Simulation summary

At the PET-OMAD-S (machine-learned potential) level, Mg4SSe3 (space group Pm-3m) (-0.8% uniaxial strain along [110]) shows a mean κ_lat (T = 300 K) of 8.200 W/(m·K) and an average lattice thermal conductivity of the isotopically pure crystal at 300 K of 8.361 W/(m·K).

At the PET-OMat-S (machine-learned potential) level, GaAl4N5 (space group Immm) (at 9 GPa) shows a mean κ_lat (T = 300 K) of 28.96 W/(m·K) and an average lattice thermal conductivity of the isotopically pure crystal at 300 K of 29.14 W/(m·K).

When AgInSe2 (I-42d) is measured, the thermal conductivity is 3 W/(m K) (298 K) and the thermal conductivity is 0.99 W/(m K) (polycrystal, 300 K). According to GGA-PBEsol, silver indium selenide (AgInSe2) (space group R3m) (remark: doubtful) has a mean κ_lat (T = 300 K) of 0.885 W/(m·K), a phonon thermal conductivity perpendicular to the c-axis at 300 K of 1.029 W/(m·K), a κ_ph ∥ c at 300 K of 0.597 W/(m·K) and an average lattice thermal conductivity of the isotopically pure crystal at 300 K of 0.887 W/(m·K).

According to PET-OMAD-S (machine-learned potential), BaMg2O3 (space group Immm) has a mean κ_lat (T = 300 K) of 8.250 W/(m·K) and an average lattice thermal conductivity of the isotopically pure crystal at 300 K of 8.412 W/(m·K).

According to GGA-PBEsol, B3 magnesium selenide (-2.25% biaxial strain in the (110) plane) (remark: doubtful) has a mean κ_lat (T = 300 K) of 16.58 W/(m·K) and an average lattice thermal conductivity of the isotopically pure crystal at 300 K of 17.63 W/(m·K).

In the lab, BeO (P63mc) shows a thermal conductivity of 209 W/(m K) (311 K), a thermal conductivity of 370 W/(m K) (bromellite, in the basal plane) and a thermal conductivity of 270 W/(m K) (substrate ceramic). According to r²SCAN, wurtzite beryllium oxide (space group P6_3mc) has a mean κ_lat (T = 300 K) of 353.9 W/(m·K), a phonon thermal conductivity perpendicular to the c-axis at 300 K of 356.1 W/(m·K), a κ_ph ∥ c at 300 K of 349.7 W/(m·K) and an average lattice thermal conductivity of the isotopically pure crystal at 300 K of 362.1 W/(m·K).

Experiment gives BAs (F-43m) a thermal conductivity of 1300 W/(m K) (cubic). At the PET-OMAD-S+D3(BJ) (machine-learned potential) level, cubic BAs (space group F-43m) shows a mean κ_lat (T = 300 K) of 638.8 W/(m·K) and an average lattice thermal conductivity of the isotopically pure crystal at 300 K of 683.0 W/(m·K).

According to GGA-PBEsol, Li12BiSb3 (space group Pm-3m) has a mean κ_lat (T = 300 K) of 2.294 W/(m·K) and an average lattice thermal conductivity of the isotopically pure crystal at 300 K of 2.309 W/(m·K).

At the PET-OMAD-S (machine-learned potential) level, ScAgSe2 (space group P-3m1) (at 2 GPa) shows a mean κ_lat (T = 300 K) of 1.284 W/(m·K), a phonon thermal conductivity perpendicular to the c-axis at 300 K of 1.402 W/(m·K), a κ_ph ∥ c at 300 K of 1.047 W/(m·K) and an average lattice thermal conductivity of the isotopically pure crystal at 300 K of 1.287 W/(m·K).

When unstrained CdTe (F-43m) is measured, the thermal conductivity is 0.06 W/(cm K) (298 K, approximate value). According to PET-OMAD-S+D3(BJ) (machine-learned potential), zinc-blende cadmium telluride (-1% biaxial strain in the (110) plane) has a mean κ_lat (T = 300 K) of 5.307 W/(m·K) and an average lattice thermal conductivity of the isotopically pure crystal at 300 K of 5.417 W/(m·K).

In experiments on AlSb (F-43m), the thermal conductivity is 60 W/(m K) (298 K, undoped). In experiments on unstrained AlSb (F-43m), the thermal conductivity is 56 W/(m K) (300 K). In experiments on unstrained AlSb (zincblende, F-43m), the thermal conductivity is 0.56 W/(cm K) (300 K). At the PET-OMat-S (machine-learned potential) level, cubic aluminum antimonide (-2% uniaxial strain along [111]) shows a mean κ_lat (T = 300 K) of 36.59 W/(m·K), a phonon thermal conductivity perpendicular to the c-axis at 300 K of 36.81 W/(m·K), a κ_ph ∥ c at 300 K of 36.13 W/(m·K) and an average lattice thermal conductivity of the isotopically pure crystal at 300 K of 37.38 W/(m·K).

According to PET-OMat-S (machine-learned potential), Be2SSe (space group I-42d) (at 15 GPa) has a mean κ_lat (T = 300 K) of 82.08 W/(m·K), a phonon thermal conductivity perpendicular to the c-axis at 300 K of 83.14 W/(m·K), a κ_ph ∥ c at 300 K of 79.94 W/(m·K) and an average lattice thermal conductivity of the isotopically pure crystal at 300 K of 104.9 W/(m·K).

At the r²SCAN level, rock-salt magnesium telluride shows a mean κ_lat (T = 300 K) of 5.108 W/(m·K) and an average lattice thermal conductivity of the isotopically pure crystal at 300 K of 5.195 W/(m·K).

When MgO (Fm-3m) is measured, the thermal conductivity is 36 W/(m K) (approximate value), the thermal conductivity is 37.7 W/(m K) (298 K) and the thermal conductivity is 36 W/(m K) (filler material). According to GGA-PBEsol, wurtzite magnesium oxide has a mean κ_lat (T = 300 K) of 94.39 W/(m·K), a phonon thermal conductivity perpendicular to the c-axis at 300 K of 86.47 W/(m·K), a κ_ph ∥ c at 300 K of 110.2 W/(m·K) and an average lattice thermal conductivity of the isotopically pure crystal at 300 K of 103.7 W/(m·K).

According to r²SCAN, copper aluminum disulfide (CuAlS2) (space group P-4m2) (at 3 GPa) has a mean κ_lat (T = 300 K) of 12.82 W/(m·K), a phonon thermal conductivity perpendicular to the c-axis at 300 K of 14.14 W/(m·K), a κ_ph ∥ c at 300 K of 10.18 W/(m·K) and an average lattice thermal conductivity of the isotopically pure crystal at 300 K of 12.94 W/(m·K).

According to PET-OMat-S+D3(BJ) (machine-learned potential), GaAl2N3 (space group I-4m2) (-1% biaxial strain in the (001) plane) has a mean κ_lat (T = 300 K) of 127.2 W/(m·K), a phonon thermal conductivity perpendicular to the c-axis at 300 K of 149.0 W/(m·K) and an average lattice thermal conductivity of the isotopically pure crystal at 300 K of 134.2 W/(m·K).

According to r²SCAN, BeHg2Zn2Te5 (space group R3m) (remark: doubtful) has a mean κ_lat (T = 300 K) of 1.623 W/(m·K), a phonon thermal conductivity perpendicular to the c-axis at 300 K of 1.932 W/(m·K), a κ_ph ∥ c at 300 K of 1.004 W/(m·K) and an average lattice thermal conductivity of the isotopically pure crystal at 300 K of 1.640 W/(m·K).

At the r²SCAN level, NaBeBi (space group P6_3/mmc) shows a mean κ_lat (T = 300 K) of 5.486 W/(m·K), a phonon thermal conductivity perpendicular to the c-axis at 300 K of 7.708 W/(m·K) and an average lattice thermal conductivity of the isotopically pure crystal at 300 K of 5.486 W/(m·K).

At the r²SCAN level, RbLiMgTe2 (space group I-4m2) shows a mean κ_lat (T = 300 K) of 1.195 W/(m·K), a phonon thermal conductivity perpendicular to the c-axis at 300 K of 1.535 W/(m·K), a κ_ph ∥ c at 300 K of 0.513 W/(m·K) and an average lattice thermal conductivity of the isotopically pure crystal at 300 K of 1.228 W/(m·K).

According to PET-OMAD-S (machine-learned potential), In3Ga5As8 (space group R3m) has a mean κ_lat (T = 300 K) of 11.95 W/(m·K), a phonon thermal conductivity perpendicular to the c-axis at 300 K of 13.39 W/(m·K), a κ_ph ∥ c at 300 K of 9.065 W/(m·K) and an average lattice thermal conductivity of the isotopically pure crystal at 300 K of 12.03 W/(m·K).

According to PET-MAD-S 1.6+D3(BJ) (machine-learned potential), GaAl2P3 (space group I-4m2) (+2% biaxial strain in the (001) plane) has a mean κ_lat (T = 300 K) of 46.31 W/(m·K), a phonon thermal conductivity perpendicular to the c-axis at 300 K of 53.21 W/(m·K) and an average lattice thermal conductivity of the isotopically pure crystal at 300 K of 47.32 W/(m·K).

Measurements on CuInS2 (I-42d) find a thermal conductivity of 0.037 W/(cm K), or 3.7 W/(m K) (chalcopyrite). At the PET-OMat-S (machine-learned potential) level, chalcopyrite copper indium sulfide (space group I-42d) shows a mean κ_lat (T = 300 K) of 7.218 W/(m·K), a phonon thermal conductivity perpendicular to the c-axis at 300 K of 7.188 W/(m·K), a κ_ph ∥ c at 300 K of 7.277 W/(m·K) and an average lattice thermal conductivity of the isotopically pure crystal at 300 K of 7.241 W/(m·K).

According to PET-MAD-S 1.6 (machine-learned potential), CdZnSSe (space group Pmm2) has a mean κ_lat (T = 300 K) of 9.170 W/(m·K) and an average lattice thermal conductivity of the isotopically pure crystal at 300 K of 9.432 W/(m·K).

According to PET-MAD-S 1.6 (machine-learned potential), ScAl3N4 (space group P3m1) (+0.5% biaxial strain in the (0001) plane) has a mean κ_lat (T = 300 K) of 84.76 W/(m·K), a phonon thermal conductivity perpendicular to the c-axis at 300 K of 106.8 W/(m·K), a κ_ph ∥ c at 300 K of 40.60 W/(m·K) and an average lattice thermal conductivity of the isotopically pure crystal at 300 K of 84.82 W/(m·K).